Simulation summary

potassium carbide (space group Immm) / r2SCAN+rVV10 / heat of formation: 0.15 eV atom⁻¹
alpha-cesium chloride / r2SCAN+rVV10 / V/N: 34.1 Å³ per atom; vs experiment: volume = 34.84 Å³/atom (diffraction)
NpCdSn2 (space group P4/mmm) / r2SCAN / V/N: 25.1 Å³ per atom
(100)-oriented L12 NbZn3 surface / PBE / surface energy: 1.79 J m⁻²
Sr4PtAl6O12 (space group I-43m) / r2SCAN / V/N: 17.5 Å³ per atom
Si(111) surface strained by −1% with CN groups, F atoms and I atoms each occupying one third of the sites / HSE06 / IE: 6.98 eV / surface electron affinity: 5.95 eV
CoSn2TaS8 (space group Pm) / r2SCAN+rVV10 / magnetic moment: 0.00 μ_B/atom
BaLuInO4 (space group Pnma) / r2SCAN+rVV10 / V/N: 14.4 Å³ per atom